First-principles data

Compound & Symmetry & Case & Method & Remark & Result & lab value \\
\hline
K4ZnP2 & #166 & +3% shear strain between [0001] and [1-100] & r2SCAN & - & mean electron effective mass 0.30 m_e & - \\
Pb3Ge5 & #156 & - & MS2 & - & volume 29.2 Å³/atom & - \\
ordered GaP0.125As0.875 & #8 & - & SCAN & - & hole mass (harmonic mean over directions) 0.087 m_e & - \\
Eu3Ru3GaAl8 & #123 & - & PBE+U & - & lattice constant a 6.576 Å; lattice constant c 6.554 Å & - \\
ordered Hg0.5Zn0.5Te & #156 & - & HSE03 & doubtful: differences from other cells or methods may come from unequal k-meshes, smearings or other settings & calculated band gap 0.67 eV & - \\
GaP & - & +1% uniaxial strain along [110] & PW91 & - & hole mass (harmonic mean over directions) 0.218 m_e & unstrained GaP (zincblende, F-43m): hole mass 0.5 m_e (300 K) \\
ordered In0.75Sc0.25N & #156 & on the lattice of In3AlN4 & r2SCAN & - & mean electron effective mass 0.16 m_e & - \\
TaWS2Se2 & - & sheet & PBE & doubtful & work function 5.68 eV & - \\
NbAg & #123 & -3% biaxial strain in the (001) plane & PBEsol & - & volume 16.3 Å³/atom & - \\
defect chalcopyrite CdGa2Te4 & #82 & -1.5% uniaxial strain along [001] & PBE & - & lattice constant a 6.286 Å; lattice constant c 11.81 Å; density 5.423 g/cm³; mean distance to the nearest neighbour 2.698 Å; shortest distance from Cd to its first shell of neighbours 2.868 Å; longest distance from Cd to its first shell of neighbours 2.868 Å & unstrained CdGa2Te4 (defect chalcopyrite, I-4): a = 6.093, c = 11.81 Å (298 K), density 5.63 g/cm³ (298 K) \\
WNiAl3 & #107 & at 7.5 GPa & PBE & - & lattice constant a 3.078 Å; lattice constant c 14.33 Å; density 7.915 g/cm³; mean distance to the nearest neighbour 2.562 Å; shortest distance from Ni to its first shell of neighbours 2.487 Å; longest distance from Ni to its first shell of neighbours 3.078 Å & - \\
Hg3Bi2S2Cl8 & #12 & - & LDA (VWN) & - & calculated smallest direct gap 2.823 eV & band gap 3.26 eV (optical measurement) \\
TaMoN2I2 & #187 & - & PBE+D3(BJ) & - & formation energy 0.09 eV/atom & - \\
Cd3S2Se & P3m1 & - & PBEsol & - & formation energy -0.59 eV/atom & - \\
InGa2N3 & #186 & - & PET-MAD-S 1.6 (machine-learned potential) & - & volume 12.7 Å³/atom & - \\
8H-ZnS & P63mc & - & PBEsol+D3(BJ) & - & hole mass (harmonic mean over directions) 0.401 m_e & ZnS (phase not stated): hole mass 0.58 m_e \\
berthierite (FeSb2S4) & #62 & -1.6% uniaxial strain along [100] & r2SCAN & doubtful & calculated band gap 0.55 eV & - \\
Ge2Si & #156 & -0.75% uniaxial strain along [11-20] & Tersoff (force field) & - & volume 21.6 Å³/atom & - \\
PdNi3Si2 & #164 & at 4.5 GPa & MACE-MPA-0 (machine-learned potential) & - & volume 11.6 Å³/atom & - \\
In3GaSe3S & P3m1 & - & PBE+D3(BJ) & - & formation energy -0.51 eV/atom & - \\
Ba2TiPbO6 & #38 & -1.5% uniaxial strain along [100] & r2SCAN+rVV10 & - & mean electron effective mass 0.55 m_e & - \\
HfSnSSe3 & P3m1 & +3% biaxial strain in the (0001) plane & HSE06@PBE & - & calculated band gap 1.17 eV & - \\
ordered AlP0.5As0.25Sb0.25 & #111 & - & PBE & - & volume 23.7 Å³/atom & - \\
Ga2PSb & R3m & - & PET-OMAD-S (machine-learned potential) & without LO-TO splitting & highest zone-center phonon frequency 338 cm-1 & - \\